Simulation summary

LDA gives BiPbLi2 (Fm-3m) (compare: mixture) a LDA-calculated energy gap of 0.00 eV.
r²SCAN+rVV10 predicts that GaPBr4Cl4 (P-4m2) has an E_f of -0.8 eV atom⁻¹.
r²SCAN+rVV10 gives HfPb3SiS7 (P63) an atomic volume of 24 Å3/atom.
Boltzmann equation in PET-MAD (on a structure that the potential relaxed and DFT didn't) predicts that orthorhombic iron disulfide (temperature: 300, grain: 50) has a MLIP-BTE mean free path Λ_50 at 50% thermal conductivity accumulation at room temperature of 51.6 nm and a mean phonon thermal conductivity κ_ph at room temperature and 50 nm grain size from the Boltzmann transport equation with a machine-learned interatomic potential of 23 W/m·K.
r²SCAN gives Ir2RuLaSi2 (Cmmm) an E_f of -0.9 eV atom⁻¹.
r²SCAN, of the electrons alone, at long wavelengths gives PaO(IO4) (Pna21) a real part of the refractive index of 2.310 and an optical anisotropy Δn of 0.146.
r²SCAN predicts that lutetium trihydride (Fm-3m) has an atomic volume of 8 Å3/atom.
r²SCAN+rVV10 predicts that Ca2MgP2 (Cmc21) has an atomic volume of 23 Å3/atom.
r²SCAN predicts that Ba2UO5 (C2/c) has an atomic volume of 18 Å3/atom.
r²SCAN+rVV10 gives GaSr2BaS4Cl (I4/mcm) an atomic volume of 24 Å3/atom.
HSE06 predicts that SnInCl3 (R-3) has a theoretical smallest valence-to-conduction band separation at the same k-point of 3.41 eV.
PBEsol, quasi-harmonic to first order predicts that SmTaC2 (R-3m) has an average linear thermal expansion coefficient at room temperature (PBEsol) of 7.3 ×10⁻⁶ K⁻¹, an average α_L (PBEsol, 300–1000 K) of 8.4 ×10⁻⁶ K⁻¹, a Grüneisen γ (PBEsol, 300 K) of 1.92 and a thermal pressure coefficient αK_T at room temperature (PBEsol) of 4.67 MPa/K.
r²SCAN predicts that Rb3SiF7 (P4/mbm) has an atomic volume of 16 Å3/atom. As measured, it has a volume of 16.77 Å³/atom (diffraction).
Boltzmann equation in r²SCAN gives orthorhombic dicalcium silicide a Tr(κ_L)/3 (r2SCAN, T = 300 K) of 2.42 W/m·K.
r²SCAN with the coupling to phonons predicts that PdCaNaH6 (F-43m) has a r2SCAN Sommerfeld coefficient of 4.78 mJ/(mol K²).
a learned potential, on a structure that the potential relaxed and DFT didn't predicts that Pd2LiGe (Cmmm) has an equilibrium volume V_0 from ML force field relaxation only (no DFT relaxation) of 13.95 Å3/atom, an energy of formation ΔE_f from a machine-learned interatomic potential at the geometry optimized with that potential rather than DFT of -0.505 eV atom⁻¹ and a ML-potential decomposition energy (negative if stable, structure relaxed by the potential and not by DFT) of 139 meV/atom.
r²SCAN, of the electrons alone, at long wavelengths predicts that monoclinic tungsten trioxide (P21/c) has a real part of the refractive index of 2.308 and an optical anisotropy Δn of 0.319. In experiments on it, the refractive index is 2.5 (single crystal, 298 K, mean of principal indices, modified Chaulnes method) and the size of the birefringence is 0.42 (single crystal, 298 K, maximum birefringence, modified Chaulnes method).
GW (G₀W₀@r²SCAN) predicts that CsClO2 (Cmcm) has a theoretical bandgap energy of 6.1 eV.
r²SCAN predicts that NaAlH4 (I41/a) has an atomic volume of 11 Å3/atom. Measurements on NaAlH4 (I41/a) find a volume of 11.92 Å³/atom (diffraction).
PBE predicts that AlBe2Ir (Fm-3m) has a magnetization M of 0.0 μB/atom.
r²SCAN+rVV10 predicts that bismuth selenide (Immm) has an atomic volume of 30 Å3/atom. In the lab, Bi2Se3 (R-3m) shows a volume of 28.38 Å³/atom (diffraction).
linear response in PBEsol gives InTa5Hf2 (P4/mmm) a λ_e-ph of 0.90.
r²SCAN+rVV10 gives S3BrCl (Pc) a calculated density of 2.60 g cm⁻³, a signed distance to the hull of all other phases (positive above) of 82 meV/atom and an energy of cohesion of 2.45 eV atom⁻¹.
HSE06 gives ScGeO2N (R3m) a theoretical bandgap energy of 3.7 eV.
r²SCAN predicts that VTcO6 (P1) has a theoretical bandgap energy of 2.0 eV.
r²SCAN+rVV10 gives PbLaO2Cl (I4mm) an E_f of -2.6 eV atom⁻¹.
r²SCAN gives BaGaSnH (P-3m1) an E_f of -0.6 eV atom⁻¹.
PBEsol predicts that TaCaN2 (R-3m) has a square-wire resistivity ρ (w = 8 nm, T = 300 K) of 44.5 μΩ·cm.
Boltzmann equation in PET-MAD, on a structure that the potential relaxed and DFT didn't predicts that HgSrNa2As2 (Pmc21) (temperature: 300) has a mean lattice thermal conductivity κ_L at room temperature (BTE, machine learning potential) of 0.48 W/m·K, a largest principal value of the lattice thermal conductivity tensor at room temperature (machine learning interatomic potential, phonon BTE) of 0.61 W/m·K, a lattice contribution to the thermal conductivity at room temperature, minimized over direction (Boltzmann equation, ML interatomic potential) of 0.33 W/m·K, an anisotropy factor κ_lat(max)/κ_lat(min) at room temperature from the BTE with MLIP force constants of 1.83, an average lattice thermal conductivity without isotope scattering at room temperature from the Boltzmann transport equation with a machine-learned interatomic potential of 0.48 W/m·K and a mean relative phonon linewidth at room temperature (BTE, machine-learning potential) of 6.2 %.
r²SCAN predicts that BaRb2S2 (P-3m1) has an E_f of -1.6 eV atom⁻¹.
a calculation of masses (PBEsol's bands fitted to HSE06's, with spin-orbit coupling) predicts that BaLi2P2 (I4/mmm) has an assured hole Fermi surface complexity factor (HSE06) of 6.1 and an assured DOS mass m_d* for holes from HSE06 of 1.86 m₀.
rev-vdW-DF2 predicts that Zr3I2Br4 (Cm) has an E_f of -1.2 eV atom⁻¹.